Q: What does r2SCAN give for tetragonal NaAlSiS4 in I-4 (remark: without LO-TO splitting)?
A: The ω_max(Γ) is 530 cm-1.

Task: estimate the r²SCAN+rVV10 result for RbKGe2Cl6 in P21/m.
Answer: V/N 28.6 Å3/atom

Q: What does r²SCAN+rVV10 give for rhombohedral RbBr2Cl in R3m?
A: The V/N is 31.4 Å3/atom.

Task: estimate the rev-vdW-DF2 result for trigonal tantalum molybdenum sulfide Ta2MoS6 in P3m1.
Answer: formation enthalpy -1.05 eV atom⁻¹

Task: estimate the r²SCAN+rVV10 result for trigonal Cd3PI3 in P-3m1.
Answer: V/N 32.1 Å3/atom

Q: What does r²SCAN+rVV10 give for Li2InBr3 in Cmcm?
A: The magnetization M is 0.00 μ_B/atom.

Task: estimate the r²SCAN, of the electrons alone, at long wavelengths result for rhombohedral tin sulfide SnS2 in R-3m.
Answer: optical birefringence 0.465 and optical refractive index 2.588
When SnS2 (CdI2 type, P-3m1) is measured, the size of the birefringence is 0.69 (single crystal, at 690 nm). When SnS2 (P-3m1) is measured, the refractive index is 2.16 (along c).

Task: estimate the derived from G0W0 from r²SCAN result for monoclinic La2TiO3S2 in Cm.
Answer: theoretical G₀W₀ quasiparticle band gap 3.67 eV

Task: estimate the r²SCAN+rVV10 result for monoclinic K2AgAs3Se6 in P2_1/c (remark: without LO-TO splitting).
Answer: ω_max(Γ) 281 cm-1

Task: estimate the HSE06 result for tetragonal sodium magnesium antimonide NaMgSb in P4/nmm.
Answer: theoretical Eg^dir 1.72 eV

Q: What does r²SCAN+rVV10, for the best-conducting or the mean polarisation give for hexagonal potassium barium germanide KBaGe6 in P-6m2 (wavelength: 633, thickness: 10)?
A: The lowest plasmon energy (best-conducting or mean polarization) is 12.17 eV.

Q: What does r²SCAN+rVV10 give for orthorhombic cesium mercury chloride Cs2HgCl4 in Pnma?
A: The V/N is 34.4 Å3/atom.
As measured, it has a volume of 35.38 Å³/atom (diffraction).